Simulation summary

| crystal | space group | lab value | functional | mean atomic volume [Å3/atom] |
|---|---|---|---|---|
| CaMgPd2Cu4Au2Bi2 | Cm, #8 | - | DFT (r2SCAN) | 17.7 |
| Sc3AsSeS | P3m1 | - | r2SCAN+rVV10 | 19.3 |
| calcium magnesium aluminum carbide Ca4MgAl10C10 | P3m1, #156 | - | DFT (r2SCAN) | 12.6 |
| BeSeO4 | C2221, #20 | - | r2SCAN+rVV10 | 11.9 |
| Ag5TlSe | P4/nmm | - | r2SCAN+rVV10 | 20.2 |
| Ti2MoZn intermetallic | P4/mmm, #123 | - | DFT (r2SCAN) | 15.7 |
| Mn3Al6C2 | C2 | - | DFT (r2SCAN) | 13.5 |
| CuSi2P3 | Cmc21 | - | HSEsol | 17.6 |
| Na2ZnSn5 intermetallic | C2, #5 | - | DFT (r2SCAN) | 28.4 |
| zinc-blende GaAs | - | volume = 22.59 Å³/atom (diffraction) | DFT (r2SCAN) | 22.7 |
| Cs2Zn3Te4 | Ibam | - | DFT (r2SCAN) | 35.2 |
| chalcopyrite InAlAs2 | I-42d, #122 | - | hybrid DFT (HSE06) | 25.4 |